Calculated properties

Q: What does HSE06 give for O3-NaCrO2 (space group R-3m)?
A: The net magnetic moment is 0.00 μB/atom.

Q: What does r2SCAN give for ThMn$_7$Pt$_{24}$ (space group No. 38)?
A: The formation energy is -0.49 eV/atom.

Q: What does r2SCAN give for TiFeCo$_2$ (space group No. 225)?
A: The formation energy is -0.31 eV/atom.

Task: estimate the HSE06 result for AuGa$_{24}$B$_7$N$_{32}$ (space group No. 1).
Answer: volume 10.5 Å³/atom

Task: estimate the r²SCAN+rVV10 result for the (110) surface of Sr2SnSe4 (space group Ama2).
Answer: surface energy 0.43 J/m2

Task: estimate the r2SCAN result for the (10-12) surface of Ta9N4 (space group R-3m).
Answer: surface energy 2.93 J/m2

Q: What does a hydrogen-like model (on r²SCAN+rVV10's band mass) give for hydrogen at an interstitial site in CsZnIn$_2$As$_3$ (space group No. 131) (remark: a hydrogen-like estimate)?
A: The defect's donor level, below the conduction-band bottom is 0.00 eV and the defect's deepest level, from the nearer band edge is 0.00 eV.

Task: estimate the r2SCAN result for NaGe$_{28}$MoTe$_6$Se$_{24}$ (space group No. 1).
Answer: calculated band gap 0.64 eV

Q: What does r²SCAN+rVV10 give for Rb2Sr3Cl8 (space group C2/m)?
A: The density is 2.52 g/cm³, the energy above competing phases is 82 meV/atom and the cohesive energy is 4.06 eV/atom.

Task: estimate the r2SCAN result for Ru$_3$Al$_2$Si (space group No. 65).
Answer: shear modulus 132 GPa and Young's modulus 335 GPa

Q: What does r2SCAN give for BaV$_4$C$_4$ (space group No. 65)?
A: The largest atomic moment is 0.43 μB, the magnetisation is 0.00 T, the size of the spin polarisation at Fermi level is 0.00 % and the lead of parallel spins over the best other order is -32.9 meV per magnetic atom.

Task: estimate the PBEsol result for moganite (SiO2) (space group C2/c).
Answer: volume 13.1 Å³/atom
Experimentally, it has a volume of 12.67 Å³/atom (298 K, diffraction).

Q: What does r²SCAN+rVV10 give for Li$_6$AlTa$_{24}$Se$_{49}$ (space group No. 8)?
A: The density is 6.74 g/cm³, the energy above competing phases is 50 meV/atom, the cohesive energy is 5.29 eV/atom and the states at Fermi level is 0.35 per eV per atom.

Task: estimate the r2SCAN result for a neutral hafnium-site vacancy in ZnHfN$_2$ (space group No. 156) (Hf-rich).
Answer: formation energy 10.43 eV

Q: What does r2SCAN give for the (100) surface plane of Zr$_3$TaN$_2$ (space group No. 63)?
A: The surface energy is 2.29 J/m2.

Task: estimate the HSEsol result for CuZn$_{23}$Mo$_7$TcN$_{32}$ (space group No. 8).
Answer: calculated band gap 1.95 eV